At the r²SCAN level, the CoBe₂Si (211) surface in Fm3̄m (spin-unpolarized) shows a surface formation energy of 0.7 J/m².

At the r²SCAN level, Mn2Co5Sn in Amm2 shows a theoretical density of 8.65 g/cc, a signed distance to the hull of all other phases (positive above) of 53 meV atom⁻¹, a cohesive energy (E_coh) of 4.24 eV/atom and a total DOS at the Fermi energy of 0.21 per eV per atom.

At the r²SCAN level, Lu₄O₅ in P1̄ shows a cell volume per atom of 15 Å³ per atom.

At the r²SCAN+rVV10 level, Zn₂Sb₂S₅ in C2/c shows a calculated band-gap energy of 1.0 eV.

According to r²SCAN, RuNb₂O₆ in Pbcn has a magnetic moment per atom of 0.0 Bohr magnetons per atom.

At the r²SCAN level, Pa₂GeS in P4/mmm shows a shear modulus of 64 GPa.

At the r²SCAN level, Th₂HfTaSb₂ in Immm shows a theoretical density of 11.39 g/cc, a cohesive energy (E_coh) of 5.80 eV/atom and a total DOS at the Fermi energy of 0.555 per eV per atom.

According to r²SCAN+U, GaCrO3 in C2/m has a highest magnetic moment on any atom of 2.45 μB, a saturation magnetization of 0.00 T and an energy change from FM to the most stable non-FM ordering of -1.6 meV per magnetic atom.

At the r²SCAN+DMFT at 600 K with a fixed double counting level, GaV₃Mo₁₆S₃₂ in P4̄3m (double counting: fixed, bands: r2scan, kelvin: 600) shows a magnetic-ion contribution to the states at the poorer edge of the DMFT gap (0 if there is no gap or a wide band sets it) of 0.00 %.

According to r²SCAN, SrW₃ in P2₁/m has a cell volume per atom of 21 Å³ per atom.

According to r²SCAN, Cu₉Co₈Se₁₆ in I4̄2m has a shear modulus of 23 GPa and an E of 59 GPa.

At the r²SCAN level, BaVC in P4/nmm (remark: the magnetic order is undecided) shows a highest magnetic moment on any atom of 0.21 μB, a saturation magnetization of 0.00 T, a magnitude of the spin polarization at the Fermi level of 0.00 % and an energy change from FM to the most stable non-FM ordering of 0.0 meV per magnetic atom.

According to r²SCAN+rVV10, copper indium telluride in P3̄m1 (spin-unpolarized) has a theoretical density of 5.92 g/cc, a cohesive energy (E_coh) of 3.19 eV/atom and a total DOS at the Fermi energy of 0.166 per eV per atom. Measurements on CuInTe2 (I-42d) find a cohesive energy of 2.78 eV per atom (heat of atomization). Measurements on CuInTe2 (chalcopyrite, I-42d) find a density of 6.1 g/cm³.

At the r²SCAN level, BaAuGaSe₃ in P4/mcc shows a theoretical density of 6.47 g/cc, a signed distance to the hull of all other phases (positive above) of 21 meV atom⁻¹ and a cohesive energy (E_coh) of 3.80 eV/atom.

At the r²SCAN level, Pt₂GaB₂ in Pmmn shows a cell volume per atom of 12 Å³ per atom.

At the r²SCAN level, MnInAl₂ in P4/nmm shows a theoretical density of 5.32 g/cc, a signed distance to the hull of all other phases (positive above) of 22 meV atom⁻¹, a cohesive energy (E_coh) of 3.38 eV/atom and a total DOS at the Fermi energy of 0.37 per eV per atom.

According to r²SCAN, Mg2MnAl2 in I4/mmm has a cell volume per atom of 17 Å³ per atom.

According to r²SCAN+rVV10, FeS in R-3m (remark: the magnetic order is undecided) has a highest magnetic moment on any atom of 3.30 μB, a saturation magnetization of 0.00 T and a magnitude of the spin polarization at the Fermi level of 0.00 %. In experiments on FeS (hexagonal), the ordered moment is 4 μB (for Fe, neutron diffraction).

According to r²SCAN+rVV10, La2FeRhTe6 in P21/c has a formation energy from the elements of -1.0 eV/atom.

At the r²SCAN+DMFT at 600 K with a fixed double counting level, cobalt(II) sulfide in P4₂/mnm (double counting: fixed, bands: r2scan, kelvin: 600) shows a magnetic-ion contribution to the states at the poorer edge of the DMFT gap (0 if there is no gap or a wide band sets it) of 0.00 %.

According to r²SCAN, LaCoHf2N4 in C2/m has a formation energy from the elements of -1.4 eV/atom.

At the r²SCAN+rVV10 level, CoRh2Te6 in C2/m shows a magnetic moment per atom of 0.0 Bohr magnetons per atom.

According to r²SCAN+rVV10, BiB2Se6 in P1 has a cell volume per atom of 27 Å³ per atom.

At the r²SCAN level, ZnHfN₂ in Pca2₁ shows a calculated direct gap E_g^dir of 1.77 eV.

According to r²SCAN+U, cobalt(II) oxide in P4₂/mmc has a cell volume per atom of 12 Å³ per atom. In the lab, CoO (Fm-3m) shows a volume of 9.65 Å³/atom (diffraction).

According to r²SCAN, LiSrCuO2 in P-1 has a magnetic moment per atom of 0.0 Bohr magnetons per atom.

At the r²SCAN+rVV10 level, CuTa2Se5 in Cmcm (no spin) shows a formation energy from the elements of -0.7 eV/atom.

At the GGA-PBEsol level, LaCrCoSi₂ in P4/nmm shows a highest magnetic moment on any atom of 1.89 μB, a saturation magnetization of 0.00 T, a magnitude of the spin polarization at the Fermi level of 0.00 % and an energy change from FM to the most stable non-FM ordering of -103 meV per magnetic atom.

At the r²SCAN level, Ba₂O(O₂) in C2/m shows a cell volume per atom of 19 Å³ per atom.

According to r²SCAN+rVV10, ZrO(NO3)2 in R-3 has a magnetic moment per atom of 0.0 Bohr magnetons per atom.

At the r²SCAN level, FePd₂Al₃ in P3̄m1 shows a cell volume per atom of 14 Å³ per atom.

At the r²SCAN+rVV10 level, the (001) surface of needle-like SrHfSe3 in Pnma shows a surface formation energy of 0.6 J/m².